DFT results

Pd3Au2SnAs2 (Cm)
functional: DFT (PBEsol)
formation energy per atom: -0.22 eV/atom

Mg₃Zn₃S₅Se (Cm, monoclinic), (010) slab, film thickness 11.8 Å
functional: DFT-LDA
CBM depth below vacuum: 3.75 eV

SrCa2WN4 (Pmn21), neutral N vacancy (site 1 of 3), 32-atom cell
functional: r2SCAN meta-GGA
cell spin magnetic moment: 1 μB
highest spin magnetic moment among all atomic sites: 0.043 μB

calcium nickel phosphide Ca₂Ni₁₂P₇ (P-6, hexagonal), Mg_Ca defect (15-fold site), on 1 of 4 sublattice sites
functional: r2SCAN meta-GGA
substitutional energy: 1.41 eV

CaAg₂Ga₂ intermetallic (P4/nmm, tetragonal), (100) slab, film thickness 6.4 Å
functional: HSE06 hybrid DFT
remark: doubtful
average DOS within approximately ±0.2 eV of the Fermi level: 0.343 states/eV per atom

Pb₅Se₂Te₃ (R-3m, rhombohedral), (11-20) slab, film thickness 6.7 Å
functional: DFT (PBEsol)
ionization potential (IP): 4.45 eV

platinum indium phosphide Pt₈In₂P (Cmmm, orthorhombic), Cd_In defect, on 1 of 6 sublattice sites
functional: DFT (PBEsol)
average DOS within approximately ±0.4 eV of the Fermi level: 0.501 states/eV per atom

calcium yttrium zirconium nitride Ca₃YZr₂N₆ (C2/m, monoclinic), (010) slab, film thickness 10.0 Å
functional: HSE06 hybrid DFT
calculated energy band gap: 0.00 eV

RuSn₄ intermetallic (Ccce, orthorhombic)
functional: DFT (PBEsol)
volume: 22.7 Å³/atom

Si₃C (P-3m1, trigonal), C_Si⁰ defect (next to 3 C), 32-atom supercell
functional: LAK
average DOS within approximately ±0.4 eV of the Fermi level: 0.140 states/eV per atom

TbSeO₃Cl (Pnma, orthorhombic), (010) slab, film thickness 7.0 Å
functional: r2SCAN meta-GGA
highest spin magnetic moment among all atomic sites: 5.865 μB

LaBi₂O₄I (P4/mmm, tetragonal)
functional: vdW-DF
calculated largest energy gap near the Fermi level: 1.184 eV
calculated occupied-unoccupied gap: 1.184 eV

InAl₃SbAs₃ (P1, triclinic)
functional: HSE06 hybrid DFT
formation energy per atom: -0.46 eV/atom

TaNb₅As₂P₄ (P1, triclinic), W_Ta defect, on 1 of 4 sublattice sites
functional: r2SCAN+rVV10+SOC
remark: doubtful: it includes the strain energy of another functional's geometry
substitutional energy: 1.23 eV

TaV₂Ni₆Zn₃ intermetallic (Cmmm, orthorhombic)
functional: HSE06 hybrid DFT
bulk modulus: 184 GPa

Rh₅Pt₇ intermetallic (C2/m, monoclinic)
functional: HSEsol
average DOS within approximately ±0.4 eV of the Fermi level: 1.119 states/eV per atom

NbMnPd₂ intermetallic (P4/mmm, tetragonal), Mo_Nb defect, on 1 of 8 sublattice sites
functional: OFR2
remark: doubtful: it includes the strain energy of another functional's geometry
substitutional energy: 1.06 eV

La2ScFeO6 (P-1), neutral O vacancy (site 2 of 3), 30-atom cell, from the pure elements
functional: r2SCAN meta-GGA
remark: not the ground state
formation enthalpy: 5.23 eV

W₂SeTe₃ (P2/m, monoclinic)
functional: HSE06 hybrid DFT
calculated energy band gap: 1.21 eV

germanium dioxide (GeO₂), (001) slab, around 10 Å in thickness
functional: r2SCAN meta-GGA
CBM depth below vacuum: 5.43 eV

HfNiAl intermetallic (P-62m, hexagonal), Fe_Ni defect (6-fold site), on 1 of 9 sublattice sites
functional: MGGAC
average DOS within approximately ±0.4 eV of the Fermi level: 0.473 states/eV per atom

lanthanum lutetium oxide (LaLuO₃) (Pnma, orthorhombic), Ti_Lu defect, on 1 of 8 sublattice sites
functional: HSE06 hybrid DFT
calculated largest energy gap near the Fermi level: 2.755 eV
calculated occupied-unoccupied gap: 2.743 eV
cell spin magnetic moment: 1 μB
highest spin magnetic moment among all atomic sites: 0.753 μB
experiment: LaLuO3 (Pnma): optical gap 5.6 eV (at an unstated temperature, on a single crystal)

Ru₂FeAl intermetallic (R-3m, rhombohedral), Au_Ru defect, on 1 of 16 sublattice sites
functional: HSE06 hybrid DFT
average DOS within approximately ±0.4 eV of the Fermi level: 0.348 states/eV per atom
cell spin magnetic moment: 0.093 μB
highest spin magnetic moment among all atomic sites: 3.578 μB

calcium platinum silicide CaPtSi (P2₁3, cubic)
functional: HSE06 hybrid DFT
average DOS within approximately ±0.4 eV of the Fermi level: 0.219 states/eV per atom

zinc bismuth oxide ZnBi₂O₄ (C2/m, monoclinic), (010) slab, film thickness 6.8 Å
functional: HSE12s+SOC
calculated energy band gap: 3.37 eV

Bi2InS4I (C2/m), (010) surface, 3.9 Å film
functional: HSE06 hybrid DFT
ionization potential (IP): 6.92 eV

La₂AsBi (R-3m, rhombohedral), S_Bi defect, on 1 of 7 sublattice sites
functional: DFT (PBEsol)
substitutional energy: -2.29 eV

RhCoAl₂ intermetallic (Fm-3m, cubic), Ru_Co defect, on 1 of 8 sublattice sites
functional: DFT (PBEsol)
average DOS within approximately ±0.4 eV of the Fermi level: 0.350 states/eV per atom

HfZrO (P3m1), (11-20) surface, 8.1 Å film
functional: r2SCAN meta-GGA
surface energy σ: 2.04 J m-2

Fe₂Co intermetallic (I4/mmm, tetragonal), V_Fe⁰ defect, 27-atom supercell
functional: DFT (PBEsol)
average DOS within approximately ±0.4 eV of the Fermi level: 0.707 states/eV per atom
spin polarisation near the Fermi level: -23.53 %
highest spin magnetic moment among all atomic sites: 2.681 μB

MoRu₂ intermetallic (C2/m, monoclinic), (110) slab, film thickness 7.8 Å
functional: r2SCAN meta-GGA
average DOS within approximately ±0.2 eV of the Fermi level: 0.929 states/eV per atom

TiMnPtAl (F-43m), (110) surface, 4.2 Å film
functional: r2SCAN+rVV10
remark: doubtful
net spin moment: 0.65 μB/atom